Computed values

| Crystal | Space group | Case | Method | Remark | Volume per atom [A^3/atom] | experiment |
|---|---|---|---|---|---|---|
| InIrLi₂ | F4̄3m | - | DFT (PBEsol) | - | 15.2 | InIrLi2 (Fm-3m): volume 17.01 Å³/atom (diffraction) |
| AlYSc₂O₆ | P6̄m2 | - | DFT (PBEsol) | - | 12.2 | - |
| 2H-WSSe | - | - | PBE+D3(BJ) | - | 18.6 | - |
| SnO2 | Imma | - | MACE-MPA-0+D3(BJ) (machine-learned potential) | - | 21.8 | SnO2 (P42/mnm): volume 11.91 Å³/atom (diffraction) |
| Zn₃CdO₄ | Cm | - | PET-OMAD-S+D3(BJ) (machine-learned potential) | - | 12.6 | - |
| Cd2SSe | R3m | - | PET-OMat-S (machine-learned potential) | - | 28.0 | - |
| Fe | Fm3̄m | - | DFT (PBEsol) | doubtful | 9.8 | Fe (Im-3m): volume 11.78 Å³/atom (diffraction) |
| TiSrO₃ | P4mm | - | DFT (PBE) | - | 12.3 | TiSrO3 (Pm-3m): volume 11.91 Å³/atom (diffraction) |
| InGa₂N₃ | P3̄m1 | -2% uniaxial strain along [11-20] | GFN1-xTB (tight binding) | - | 11.9 | - |
| InMn₄SrO₇ | Cmc2₁ | - | PBE+U | - | 14.5 | - |
| AlGaAsSb | P3m1 | - | PBE+D4 | - | 25.6 | - |
| AlIn₆BN₂P₆ | Imm2 | - | PET-OMAD-S+D3(BJ) (machine-learned potential) | - | 19.6 | - |
| B2 AlRu | - | -2.4% uniaxial strain along [110] | DFT (PBE) | - | 13.4 | unstrained AlRu (Pm-3m): volume 13.39 Å³/atom (diffraction) |
| InNaO₂ | R3̄m | at 10 GPa | DFT (PBE) | - | 11.8 | - |
| Zn₂SSe | P4̄m2 | +1.5% biaxial strain in the (001) plane | rVV10 | - | 22.3 | - |
| Cd₄YPO₄ | P4/mmm | - | r2SCAN meta-GGA | - | 16.4 | - |
| AlNbTiC | P3̄m1 | P-3m1 order with 0% unlike pairs | PET-MAD-S 1.6 (machine-learned potential) | - | 14.2 | - |
| MoWGe₂Si₂ | C2/m | +1.5% biaxial strain in the (010) plane | PET-OMAD-S (machine-learned potential) | - | 14.4 | - |
| Al₂B₃N₅ | C2 | +1.5% biaxial strain in the (001) plane | PET-OMAD-S (machine-learned potential) | - | 7.7 | - |
| Ru2SnSeS2 | Pc | +2% uniaxial strain along [010] | PET-MAD-S 1.6 (machine-learned potential) | - | 18.1 | - |
| Sn₂SSe | Pmn2₁ | at 6 GPa | DFT-LDA | - | 21.9 | - |
| CsGeI3 | P4/mbm | - | r2SCAN meta-GGA | - | 42.1 | CsGeI3 (R3m): volume 42.79 Å³/atom (293 K, diffraction) |
| BaCaTi2O6 | Fm-3m | +1.5% biaxial strain in the (111) plane | SevenNet-0 (machine-learned potential) | - | 12.7 | - |
| Cr2AlSn2 | Cmce | - | DFT (PBE) | - | 17.5 | - |
| 2H-SnS₂ | P3̄m1 | -0.5% biaxial strain in the (0001) plane | PBE+D3(BJ) | - | 22.3 | - |
| AlGaP₂ | P3m1 | at 20 GPa | DFT-LDA | - | 17.0 | - |
| Mg2SiO4 | Fd-3m | +2% uniaxial strain along [001] | rigid-ion Morse (force field) | - | 9.8 | unstrained Mg2SiO4 (Fd-3m): volume 9.36 Å³/atom (diffraction) |
| InS | Fm3̄m | - | optB86b-vdW | - | 22.5 | InS (Pnnm): volume 23.29 Å³/atom (diffraction) |
| Al₃B₃N₅P | P3m1 | - | r²SCAN+D3(BJ) | - | 12.2 | - |
| ZnMgO₂ | P3m1 | - | CHGNet 0.3.0 (machine-learned potential) | - | 9.9 | - |
| V₅Sr₄BaO₁₅ | P4/mmm | - | PBE+U | - | 12.1 | - |
| WTiO4 | C2/m | -0.5% biaxial strain in the (001) plane | DFT (PBE) | - | 11.8 | - |